Computed values

Q: What does r²SCAN give for La₂Co₂O₃S₂ (No. 139) (remark: not the ground state; without LO-TO splitting)?
A: The highest optical phonon frequency at Γ is 500 cm-1.

Q: What does PET-OMat-S (machine-learned potential) give for Sr₂PbS₃ (No. 164) (remark: without LO-TO splitting)?
A: The highest optical phonon frequency at Γ is 247 cm-1.

Task: estimate the MEAM (force field) result for Nb (No. 70) (at 6 GPa) (remark: doubtful: it relaxed to a cell whose proportions differ from the given one's by over 8%; without LO-TO splitting).
Answer: highest optical phonon frequency at Γ 113 cm-1

Q: What does rVV10 give for GeSb₂S₄ (No. 166) (-1% biaxial strain in the (0001) plane) (remark: without LO-TO splitting)?
A: The highest optical phonon frequency at Γ is 278 cm-1.

Q: What does r²SCAN give for Ti2Sn (I4/mmm) (remark: without LO-TO splitting)?
A: The highest optical phonon frequency at Γ is 268 cm-1.

Task: estimate the HSE result for AlPO₄ (No. 4) (-1.2% biaxial strain in the (001) plane) (remark: without LO-TO splitting).
Answer: highest optical phonon frequency at Γ 1281 cm-1

Task: estimate the HSE result for Sr₂HfZrO₆ (No. 6) (remark: without LO-TO splitting).
Answer: highest optical phonon frequency at Γ 780 cm-1

Task: estimate the GGA-PBEsol result for AuCu2Sn (I-4m2) (remark: without LO-TO splitting).
Answer: highest optical phonon frequency at Γ 170 cm-1

Q: What does r²SCAN give for Y₂HfTi₃Ir₄ (No. 21) (-0.8% uniaxial strain along [100]) (remark: without LO-TO splitting)?
A: The highest optical phonon frequency at Γ is 326 cm-1.

Task: estimate the HSE result for TiNbCr₄ (No. 216) (remark: without LO-TO splitting).
Answer: highest optical phonon frequency at Γ 422 cm-1

Q: What does PET-OMat-S (machine-learned potential) give for Ga₃C (No. 166) (remark: without LO-TO splitting)?
A: The highest optical phonon frequency at Γ is 361 cm-1.

Q: What does r²SCAN give for Ba4RhAsBrCl (P2/m) (+2% uniaxial strain along [010], other dimensions held) (remark: without LO-TO splitting)?
A: The highest optical phonon frequency at Γ is 148 cm-1.

Q: What does HSE give for NaLiAu₂F₈ (No. 12) (+2.4% biaxial strain in the (001) plane) (remark: without LO-TO splitting)?
A: The highest optical phonon frequency at Γ is 613 cm-1.

Task: estimate the GGA-PBEsol result for alpha-TiAu (remark: without LO-TO splitting).
Answer: highest optical phonon frequency at Γ 290 cm-1

Q: What does SG4 give for Pb3Sn3S2Se4 (P-3m1) (+2.25% uniaxial strain along [1-100], other dimensions held) (remark: without LO-TO splitting)?
A: The highest optical phonon frequency at Γ is 220 cm-1.

Task: estimate the Stillinger-Weber (force field) result for Hg₂SeTe (No. 156) (+1.5% uniaxial strain along [1-100]) (remark: without LO-TO splitting).
Answer: highest optical phonon frequency at Γ 207 cm-1

Q: What does r²SCAN give for Al₂BAs₃ (No. 156) (remark: without LO-TO splitting)?
A: The highest optical phonon frequency at Γ is 635 cm-1.

Task: estimate the GGA-PBEsol result for Ga₃GeSe₂ (No. 71) (remark: without LO-TO splitting).
Answer: highest optical phonon frequency at Γ 182 cm-1

Task: estimate the r²SCAN result for CO2 (C2) (-3% biaxial strain in the (001) plane, other dimensions held) (remark: without LO-TO splitting).
Answer: highest optical phonon frequency at Γ 1375 cm-1
In experiments on CO2 (alpha-CO2 (cubic), Pa-3), the highest zone-centre phonon is 2344 cm⁻¹ (film, 65 K, infrared transmission spectroscopy).

Q: What does GGA-PBEsol give for TiAu₅ (No. 65) (at 5 GPa) (remark: without LO-TO splitting)?
A: The highest optical phonon frequency at Γ is 219 cm-1.

Q: What does CHGNet 0.3.0 (machine-learned potential) give for WAs₂ (No. 12) (remark: without LO-TO splitting)?
A: The highest optical phonon frequency at Γ is 215 cm-1.

Task: estimate the r²SCAN result for ZrTiFe₄ (No. 216) (remark: doubtful; without LO-TO splitting).
Answer: highest optical phonon frequency at Γ 367 cm-1

Q: What does HSE give for In₂Al₂PAs₃ (No. 115) (remark: without LO-TO splitting)?
A: The highest optical phonon frequency at Γ is 377 cm-1.

Task: estimate the PET-MAD-S 1.6+D3(BJ) (machine-learned potential) result for B₂ClBr₅ (No. 6) (at 8 GPa) (remark: without LO-TO splitting).
Answer: highest optical phonon frequency at Γ 903 cm-1

Q: What does r²SCAN give for BaCa3Zn4Ge4 (C2/m) (-1.6% uniaxial strain along [001]) (remark: without LO-TO splitting)?
A: The highest optical phonon frequency at Γ is 244 cm-1.

Q: What does HSE give for α-B (No. 166) (remark: without LO-TO splitting)?
A: The highest optical phonon frequency at Γ is 1211 cm-1.

Task: estimate the r²SCAN result for Hf₂FeRh (No. 123) (remark: without LO-TO splitting).
Answer: highest optical phonon frequency at Γ 211 cm-1

Task: estimate the MACE-MPA-0 (machine-learned potential) result for Ag2AuCu (P4/mmm) (remark: without LO-TO splitting).
Answer: highest optical phonon frequency at Γ 173 cm-1

Task: estimate the MEAM (force field) result for PdCu4 (I4/m) (+1.5% uniaxial strain along [001]) (remark: without LO-TO splitting).
Answer: highest optical phonon frequency at Γ 210 cm-1

Q: What does MACE-MPA-0 (machine-learned potential) give for ZrRu₆Si₄ (No. 187) (remark: without LO-TO splitting)?
A: The highest optical phonon frequency at Γ is 382 cm-1.

Q: What does GGA-PBEsol give for YSeO₃F (No. 11) (+1.5% uniaxial strain along [100]) (remark: without LO-TO splitting)?
A: The highest optical phonon frequency at Γ is 838 cm-1.

Q: What does r²SCAN give for Li₃ClI₂ (No. 44) (remark: without LO-TO splitting)?
A: The highest optical phonon frequency at Γ is 355 cm-1.